DFT results

Ba2PtO4 (Cmmm); HSE06; volume: 19 Å³/atom
Y2C (P63/mmc); MACE-MPA-0 (machine-learned potential); volume: 23 Å³/atom; vs measured: Y2C (R-3m): volume 22.71 Å³/atom (diffraction)